{"formula": "cubic SnS2", "sg": "Fd-3m, No. 227", "xc": "r2SCAN", "lowest optical phonon frequency at Γ (imaginary shown as negative) [cm-1]": 63.65, "average lattice thermal conductivity at room temperature [W m-1 K-1]": 6.487, "directionally averaged lattice thermal conductivity at room temperature without isotope scattering [W m-1 K-1]": 6.596, "measured": "SnS2 (P-3m1): thermal conductivity 3.45 W/(m K) (nanostructure, 16 nm, in the basal plane, 295 K, microfabricated thermoelectric measurement platform)"}
{"formula": "tetragonal ZrTaSi", "sg": "I4/mmm, No. 139", "case": "+4.5% shear, axes [001] and [100]", "xc": "HSE12", "lowest optical phonon frequency at Γ (imaginary shown as negative) [cm-1]": 134.8}
{"formula": "V4Mo3W", "sg": "Fmmm", "xc": "r2SCAN", "lowest optical phonon frequency at Γ (imaginary shown as negative) [cm-1]": 155.6}
{"formula": "tetragonal CdAg2TiS4", "sg": "I-4, No. 82", "xc": "PBEsol", "lowest optical phonon frequency at Γ (imaginary shown as negative) [cm-1]": 31.69, "one-third of the trace of the high-frequency dielectric tensor": 8.738, "directionally averaged long-wavelength refractive index": 2.956}
{"formula": "tetragonal InGaAl2N4", "sg": "P-42m, No. 111", "case": "(110) biaxial strain, ε = +0.8%", "xc": "r2SCAN", "lowest optical phonon frequency at Γ (imaginary shown as negative) [cm-1]": 157.6, "average lattice thermal conductivity at room temperature [W m-1 K-1]": 85.93, "basal-plane (⊥ c) lattice thermal conductivity at room temperature [W m-1 K-1]": 93.01, "c-axis phonon thermal conductivity κ_ph at room temperature [W m-1 K-1]": 71.78, "directionally averaged lattice thermal conductivity at room temperature without isotope scattering [W m-1 K-1]": 87.57}
{"formula": "tetragonal RbIn4I5", "sg": "I4/m, No. 87", "case": "(001) biaxial strain, ε = +2.25%", "xc": "PBE0+SOC", "lowest optical phonon frequency at Γ (imaginary shown as negative) [cm-1]": 18.89}
{"formula": "rhombohedral CdSnPAs", "sg": "R3m, No. 160", "xc": "MACE-MPA-0 (machine-learned potential)", "lowest optical phonon frequency at Γ (imaginary shown as negative) [cm-1]": 52.40}
{"formula": "orthorhombic Ga3AlP2N2", "sg": "Amm2, No. 38", "xc": "PBEsol", "lowest optical phonon frequency at Γ (imaginary shown as negative) [cm-1]": 96.05}
{"formula": "tetragonal Sc3RuAg2", "sg": "P4/mmm, No. 123", "case": "uniaxial strain ∥ [001]: +1%", "xc": "HSEsol", "lowest optical phonon frequency at Γ (imaginary shown as negative) [cm-1]": 78.85}
{"formula": "cubic MgYAuGa", "sg": "F-43m, No. 216", "xc": "PET-MAD-S 1.6 (machine-learned potential)", "lowest optical phonon frequency at Γ (imaginary shown as negative) [cm-1]": 72.70}
{"formula": "trigonal Hf6N2O", "sg": "P-31m, No. 162", "xc": "SevenNet-0 (machine-learned potential)", "lowest optical phonon frequency at Γ (imaginary shown as negative) [cm-1]": 88.24}
{"formula": "SrYAuS3", "sg": "Cmcm", "xc": "r2SCAN", "lowest optical phonon frequency at Γ (imaginary shown as negative) [cm-1]": -28.75, "one-third of the trace of the high-frequency dielectric tensor": 6.417, "directionally averaged long-wavelength refractive index": 2.533}
{"formula": "Sn2Ge5C", "sg": "Cmm2", "case": "+1.6% biaxial strain in the (100) plane, other dimensions held", "xc": "GFN1-xTB (tight binding)", "lowest optical phonon frequency at Γ (imaginary shown as negative) [cm-1]": 27.22}
{"formula": "tetragonal Rb2GeF4Br2", "sg": "I4/mmm, No. 139", "case": "(100) biaxial strain, ε = +2.25%", "xc": "PBEsol", "lowest optical phonon frequency at Γ (imaginary shown as negative) [cm-1]": 39.00, "one-third of the trace of the high-frequency dielectric tensor": 2.322, "directionally averaged long-wavelength refractive index": 1.524}
{"formula": "tetragonal Au4TeSe5", "sg": "I4/m, No. 87", "xc": "SevenNet-l3i5 (machine-learned potential)", "lowest optical phonon frequency at Γ (imaginary shown as negative) [cm-1]": -55.97}
{"formula": "tetragonal HfAl2Mn3", "sg": "P4/mmm, No. 123", "xc": "HISS", "lowest optical phonon frequency at Γ (imaginary shown as negative) [cm-1]": 104.2}